DFT results

[rev-vdW-DF2] S (I222): calculated band gap = 2.05 eV; vs measured: S (Fddd): band gap 2.6 eV (300 K)
[r2SCAN+rVV10] SnW2Se6 (Pc): calculated band gap = 0.92 eV
[HSE06 hybrid DFT] delafossite YCuO2 (R-3m): calculated band gap = 3.92 eV; vs measured: YCuO2 (phase not stated): optical gap 3.5 eV
[HSE06 hybrid DFT] SrCa2Fe2O5Cl2 (I4/mmm): calculated band gap = 3.67 eV
[r2SCAN meta-GGA] TiWN3 (R3m): calculated band gap = 0.00 eV
[r2SCAN+rVV10] SnMoO5 (Pbcn): calculated band gap = 3.02 eV
[r2SCAN meta-GGA] Sr2La2NbAs5 (P21/m), no spin: calculated band gap = 0.00 eV
[HSE06 hybrid DFT] ordered Ba0.2Ca0.8Te (I4/mmm): calculated band gap = 2.12 eV
[GW (G₀W₀@r2SCAN)] FrNdCdPo2Te (Cmcm), start: r²SCAN (remark: 4f levels left out): calculated band gap = 2.20 eV
[vdW-DF3-opt2] Ti2Nb3Se6 (P63/mcm): calculated band gap = 0.00 eV
[r2SCAN meta-GGA] FeRu2B (P63/mmc): calculated band gap = 0.00 eV
[HSE06 hybrid DFT] Li9MnF10 (Cmmm): calculated band gap = 1.22 eV
[r2SCAN+U] Ni2TiSiO6 (Pna21): calculated band gap = 3.73 eV
[r2SCAN+rVV10] Ir3BSb (C2): calculated band gap = 0.00 eV
[HSE06 hybrid DFT] CrV7Si3BO16 (R3m): calculated band gap = 1.52 eV
[HSE06 hybrid DFT] K12Ga5Ge7H41 (Pm): calculated band gap = 3.65 eV
[r2SCAN meta-GGA] Al2MoO6 (P21/c): calculated band gap = 1.85 eV
[HSE06 hybrid DFT] Zn8Se7S (P-42m): calculated band gap = 2.42 eV
[r2SCAN meta-GGA] Ba2InF7 (Pna21): calculated band gap = 6.01 eV
[HSE06 hybrid DFT] Be3N2 (Ia-3): calculated band gap = 4.57 eV; vs measured: Be3N2 (Ia-3): band gap 3.8 eV (film, ellipsometry)
[r2SCAN+rVV10] Y2P2Se6 (P-1), no spin: calculated band gap = 1.12 eV
[r2SCAN meta-GGA] Ba3Zn2O5 (P-1): calculated band gap = 2.24 eV
[r2SCAN meta-GGA] Ta2WC2 (P4/nmm): calculated band gap = 0.00 eV
[HSE06 hybrid DFT] Sr2TiGeO6 (I41/amd): calculated band gap = 3.93 eV
[r2SCAN+rVV10] Cu2Fe2WS5 (P-1): calculated band gap = 0.00 eV
[r2SCAN+U+rVV10] SiO2 (R-3m): calculated band gap = 5.75 eV; vs measured: SiO2 (amorphous, fused silica): band gap 9.0 eV (298 K)
[DD-r2SCANH] PON (P1): calculated band gap = 7.06 eV
[GW (G₀W₀@r2SCAN)] RbLu(NO3)4 (P-421c), start: r²SCAN: calculated band gap = 8.38 eV
[r2SCAN meta-GGA] In2NbO5 (P1): calculated band gap = 2.92 eV
[r2SCAN meta-GGA] Nb2VN3 (P-62m): calculated band gap = 0.00 eV
[r2SCAN meta-GGA] Co2CuGe3 (P212121): calculated band gap = 0.00 eV
[r2SCAN meta-GGA] Y2MgPdO5 (Pc): calculated band gap = 1.85 eV